Calculated properties

When MgAg5Ga3 (space group R-3c) is calculated with PBE, the net magnetization is 0.00 Bohr magnetons per atom.
When BaCu2P4 (space group Fddd, no. 70) is calculated with r²SCAN+rVV10, the net magnetization is 0.00 Bohr magnetons per atom.
We ran r²SCAN+rVV10 on CsGeBi (space group P6_3mc, no. 186) and found that its net magnetization is 0.00 Bohr magnetons per atom.
We ran r2SCAN on NaHgTl2 (space group P4/mmm, no. 123) and found that its net magnetization is 0.00 Bohr magnetons per atom.
We ran PBE on Mn2CoSn (space group Pmm2) and found that its net magnetization is 0.00 Bohr magnetons per atom. As measured, Mn2CoSn (F-43m) has a saturation moment per atom of 0.745 μB (polycrystal, 5 K, SQUID).
We ran r2SCAN on NaNi2O4 (space group C2/m, no. 12) (remark: the magnetic order is undecided) and found that its net magnetization is 0.00 Bohr magnetons per atom.
We ran r²SCAN+rVV10 on IrSCl3 (space group C2, no. 5) and found that its net magnetization is 0.00 Bohr magnetons per atom.
When Cs2Ge2SiSe5 (space group P-42_1m, no. 113) is calculated with PBE, the net magnetization is 0.00 Bohr magnetons per atom.
We ran r2SCAN on KMo(CO3)2 (space group R-3, no. 148) and found that its net magnetization is 0.00 Bohr magnetons per atom.
We ran r2SCAN on W6Ni16Si7 (space group Fm-3m, no. 225) and found that its net magnetization is 0.00 Bohr magnetons per atom.
We ran rev-vdW-DF2 on MgIn2Te4 (space group I-42m) and found that its net magnetization is 0.00 Bohr magnetons per atom.
When Bi2Br3F3 (space group C2/m, no. 12) is calculated with PBE, the net magnetization is 0.00 Bohr magnetons per atom.
When MgMnF4 (space group Pnc2, no. 30) is calculated with r²SCAN+U+rVV10, the net magnetization is 0.00 Bohr magnetons per atom.
We ran r2SCAN on YScPt2 (space group P21/m) and found that its net magnetization is 0.00 Bohr magnetons per atom.
We ran r2SCAN on RbHgF4 (space group Cmmm) and found that its net magnetization is 0.00 Bohr magnetons per atom.
When YTi6Cl16 (space group P-3m1) is calculated with r²SCAN+rVV10 (remark: the magnetic order is undecided), the net magnetization is 0.04 Bohr magnetons per atom.
We ran PBE on NbCo3B2 (space group R-3m, no. 166) and found that its net magnetization is 0.00 Bohr magnetons per atom.
When Cs2Mn4SnTe3 (space group Amm2, no. 38) is calculated with r2SCAN, the net magnetization is 0.00 Bohr magnetons per atom.
When Mn3RhN (space group P-4m2, no. 115) is calculated with PBE, the net magnetization is 0.00 Bohr magnetons per atom.
When Ta3Ni3BeB2 (space group P-62m) is calculated with r2SCAN, the net magnetization is 0.00 Bohr magnetons per atom.
We ran r2SCAN on Ti2Sn (space group P6_3/mmc, no. 194) and found that its net magnetization is 0.00 Bohr magnetons per atom.
When LaAsTe (space group P2_1/m, no. 11) is calculated with r²SCAN+rVV10, the net magnetization is 0.00 Bohr magnetons per atom.
We ran r²SCAN+rVV10 on BaNi6C2 (space group Fd-3m, no. 227) and found that its net magnetization is 0.00 Bohr magnetons per atom.
We ran r2SCAN on Os8Al9 (space group I4/mmm, no. 139) and found that its net magnetization is 0.00 Bohr magnetons per atom.